{"compound": "tetragonal Al3NiLa", "space_group": "I4mm", "method": "r²SCAN", "reflectance dip wavelength [nm]": 520, "R at the reflectance dip [%]": 51}
{"compound": "hexagonal MoZnN2", "space_group": "P63/mmc", "method": "r²SCAN", "electron mass m* in the basal (ab) plane [mₑ]": 0.62, "conduction-band effective mass along c [mₑ]": 0.45}
{"compound": "CeAg2In", "space_group": "Fm-3m", "method": "r²SCAN", "N_5d(EF) of Ce in states/(eV·Ce atom)": 0.67, "N_4f(EF) of Ce in states/(eV·Ce atom)": 0.42, "N_4d(EF) of Ag in states/(eV·Ag atom)": 0.045, "N_5s(EF) of In in states/(eV·In atom)": 0.013, "N_5p(EF) of In in states/(eV·In atom)": 0.40}
{"compound": "orthorhombic PtIrRhHf", "space_group": "Pmmm", "method": "r²SCAN", "hafnium 5d occupation number per atom": 3.0, "DOS-weighted average of E − EF over occupied Hf 5d states [eV]": -3.36, "rhodium 4d occupation number per atom": 8.2, "DOS-weighted average of E − EF over occupied Rh 4d states [eV]": -2.75, "iridium 5d occupation number per atom": 7.9, "DOS-weighted average of E − EF over occupied Ir 5d states [eV]": -2.92}
{"compound": "CrFe3Pd12", "space_group": "P4/mmm", "method": "r²SCAN", "average atomic basin volume of chromium from Bader analysis [Å^3]": 10.9, "average atomic basin volume of iron from Bader analysis [Å^3]": 10.8, "average atomic basin volume of palladium from Bader analysis [Å^3]": 15.7}
{"compound": "monoclinic TiRb3Br7", "space_group": "Cm", "method": "r2SCAN+rVV10 shifted to the HSE06 gap", "long-wavelength refractive index": 1.91, "high-frequency relative permittivity": 3.66, "real refractive index (589 nm)": 2.10, "static electronic birefringence": 0.052, "birefringence (λ = 589 nm)": 0.122, "lowest photon energy with direct absorption coefficient α_dir ≥ 1 μm⁻¹ [eV]": 2.62}
{"compound": "IrWTe4", "space_group": "Cm", "method": "r2SCAN+rVV10", "conduction-band effective mass along c [mₑ]": 0.61, "me* along b [mₑ]": 1.9, "electron effective mass perpendicular to the bc plane [mₑ]": 3.7}
{"compound": "monoclinic Mo2FePbO8", "space_group": "C2/m", "method": "r2SCAN+U", "opposite-spin valence band edge below the VBM [eV]": 1.52, "E_CBM(opposite spin) − E_CBM [eV]": 0.18}
{"compound": "tetragonal Ni11Hf9", "space_group": "I4/m", "method": "r²SCAN", "remark": "elastically unstable", "single-crystal elastic constant C16 [GPa]": -26.2}
{"compound": "hexagonal V2TaB6", "space_group": "P6/mmm", "method": "r²SCAN", "ρλ along the worst axis [×10⁻¹⁶ Ω m²]": 8.97}
{"compound": "monoclinic C4H4N8", "space_group": "P21/c", "method": "r2SCAN+rVV10", "volume per atom [Å3/atom]": 10.0, "observed": "volume = 10.52 Å³/atom (293 K, diffraction)"}
{"compound": "monoclinic RuGd2O6", "space_group": "C2/c", "method": "HSE", "calculated energy band gap [eV]": 2.22}
{"compound": "Ba2LaGaSe5", "space_group": "P-1", "method": "r2SCAN+rVV10", "dE_g/dP [meV/GPa]": -76.3, "calculated band gap volume deformation potential [eV]": 2.73, "calculated dE_g^dir/d ln V [eV]": 2.63, "bulk modulus under hydrostatic loading [GPa]": 35.8}
{"compound": "triclinic Cu2Cs2Sb2Se5", "space_group": "P-1", "method": "r2SCAN+rVV10", "Cu–Se nearest-neighbor distance [Å]": 2.41, "Sb–Se nearest-neighbor distance [Å]": 2.52, "Cs–Se nearest-neighbor distance [Å]": 3.50}
{"compound": "trigonal Zn2SrSb2", "space_group": "P-3m1", "method": "r2SCAN+rVV10", "interband contribution to ε2 at 3 eV": 24, "interband contribution to ε2 at 5 eV": 9.7}
{"compound": "hexagonal Al3PdTi2", "space_group": "P63/mmc", "method": "r²SCAN", "incompressibility [GPa]": 132}
{"compound": "cubic YbNaFr2At6", "space_group": "Fm-3m", "method": "r2SCAN+rVV10", "m(Yb) [μ_B]": 0.56, "m(At) [μ_B]": 0.03}
{"compound": "Fr2TaAt6", "space_group": "I4/mmm", "method": "r2SCAN+rVV10", "θCW [K]": -27}
{"compound": "CuNiMnO4", "space_group": "Imma", "method": "r2SCAN+U", "volume per atom [Å3/atom]": 10.2}
{"compound": "monoclinic C18H14F4I2N4", "space_group": "C2/m", "method": "r2SCAN+rVV10", "E_f [eV per atom]": -0.19}
{"compound": "rhombohedral NpHo3Cs3S8", "space_group": "R-3m", "method": "r2SCAN+rVV10", "n-type DOS effective mass [mₑ]": 5.4, "Nc at 300 K [cm^-3]": 3.2e+20, "energy separation to the next conduction band of the same spin [eV]": 0.01, "exchange splitting between the conduction band minima of the two spin channels [eV]": 0.73, "effective hole mass [mₑ]": 2.3, "DOS effective mass m*_DOS (holes) [mₑ]": 1.5}
{"compound": "hexagonal Pd3LaGe2", "space_group": "P63/mmc", "method": "r²SCAN", "Ge quadrupolar coupling magnitude [MHz]": 9.51, "highest pure quadrupole resonance frequency of germanium [MHz]": 1.58}
{"compound": "InTa2S6", "space_group": "P-3m1", "method": "r²SCAN", "volume-normalised absorption cross-section of a small spherical particle in water over 400–700 nm [μm²/μm³]": 14, "volume-normalised absorption cross-section of a small spherical particle in water over 700–1350 nm [μm²/μm³]": 4.9}
{"compound": "orthorhombic AlZnFe2", "space_group": "Cmmm", "method": "r²SCAN", "calculated energy band gap [eV]": 0.00}